Computed values

We ran r2SCAN+D4 on 2H-WTe2 and found that its volume per atom is 26 A^3/atom. When SrB4O7 (Pmn2_1, No. 31) is calculated with r2SCAN+rVV10, the volume per atom is 8 A^3/atom. As measured, it has a volume of 8.37 Å³/atom (diffraction). We ran r2SCAN+rVV10 on CuGaBr4 (P-42c) and found that its volume per atom is 28 A^3/atom. When CsH3 (P4/mmm, No. 123) is calculated with HSE, the volume per atom is 19 A^3/atom. When ZrRuSb (P-62m) is calculated with r²SCAN, the volume per atom is 19 A^3/atom. We ran r²SCAN on L10 NiCo (P4/mmm, No. 123) and found that its volume per atom is 11 A^3/atom. When Ga2CaS4 (I-4, No. 82) is calculated with r²SCAN, the volume per atom is 23 A^3/atom. When Ga2CaS4 (P21/c) is measured, the volume is 22.55 Å³/atom (270 K, diffraction). We ran r2SCAN+rVV10 on Cd2RbSbBr2 (P-4m2, No. 115) and found that its volume per atom is 35 A^3/atom. When Ag3CsO2 (P-3m1, No. 164) is calculated with r²SCAN, the volume per atom is 25 A^3/atom. We ran r²SCAN on HfCuNaSe3 (Cmcm, No. 63) and found that its volume per atom is 22 A^3/atom. Experimentally, HfCuNaSe3 (Pnma) has a volume of 22.00 Å³/atom (diffraction). When VO(OH)2 (Cmcm) is calculated with r2SCAN+D4, the volume per atom is 8 A^3/atom. We ran r2SCAN+rVV10 on Cu3TlTe3 (P6_3/m, No. 176) and found that its volume per atom is 22 A^3/atom. We ran r²SCAN on Zr3C2 (R-3c, No. 167) and found that its volume per atom is 15 A^3/atom. When chalcopyrite NaPN2 (I-42d) is calculated with HSE, the volume per atom is 11 A^3/atom. Measurements on NaPN2 (I-42d) find a volume of 10.78 Å³/atom (diffraction). When ThAsS (P4/nmm, No. 129) is calculated with r2SCAN+rVV10, the volume per atom is 22 A^3/atom. We ran r²SCAN on BeBP2 (P-4m2, No. 115) and found that its volume per atom is 13 A^3/atom. When Sn2Ag2K (I4/mmm, No. 139) is calculated with GGA-PBEsol, the volume per atom is 26 A^3/atom. When Al4Ru2Li5 (R-3m, No. 166) is calculated with r²SCAN, the volume per atom is 14 A^3/atom. We ran r2SCAN+rVV10 on GeB4O7 (P2_12_12, No. 18) and found that its volume per atom is 9 A^3/atom. When PdCl2 (C2/c, No. 15) is calculated with r2SCAN+rVV10, the volume per atom is 23 A^3/atom. Experimentally, PdCl2 (Pnnm) has a volume of 23.33 Å³/atom (diffraction). When Ag2CaGe2 (I4/mmm, No. 139) is calculated with r²SCAN, the volume per atom is 20 A^3/atom. In experiments on it, the volume is 20.49 Å³/atom (diffraction). We ran r²SCAN on ThCuNaTeS2 (Cmcm, No. 63) and found that its volume per atom is 27 A^3/atom. We ran r²SCAN on PdCaAs (P-6m2, No. 187) and found that its volume per atom is 21 A^3/atom. We ran r²SCAN on Pb2Ag2Cs3Cl9 (Cmce, No. 64) and found that its volume per atom is 33 A^3/atom.